First-principles data

[HSE] triclinic AgSe6Br2 in P-1: volume = 30.5 Å³ per atom
[r²SCAN] trigonal TiZr2C3 in P-3m1: volume = 12.1 Å³ per atom
[r²SCAN+U] rhombohedral perovskite CuLaO3: volume = 11.5 Å³ per atom; vs expt.: volume = 11.54 Å³/atom (diffraction)
[revTPSS] tetragonal W3Si4 in I4/mmm: volume = 13.6 Å³ per atom
[r²SCAN] wurtz-stannite SnCdLi2S4: volume = 22.8 Å³ per atom; vs expt.: volume = 22.48 Å³/atom (296 K, diffraction)
[r²SCAN] RaVSe3 in Cmc21: volume = 27.4 Å³ per atom
[r²SCANh] LaPaSe4 in R-3m: volume = 27.8 Å³ per atom
[r²SCAN+rVV10] trigonal Mg3SeS2 in P-3m1: volume = 18.3 Å³ per atom
[r²SCAN] orthorhombic Fe6TbGe6 in Cmcm: volume = 14.3 Å³ per atom; vs expt.: volume = 14.19 Å³/atom (diffraction)
[r²SCAN] monoclinic PtY6S5 in C2/m: volume = 21.9 Å³ per atom
[r²SCAN] orthorhombic RbF3 in P2_12_12_1: volume = 18.1 Å³ per atom
[HSE06+D3] rhombohedral SnBi2Se4 in R-3m: volume = 27.0 Å³ per atom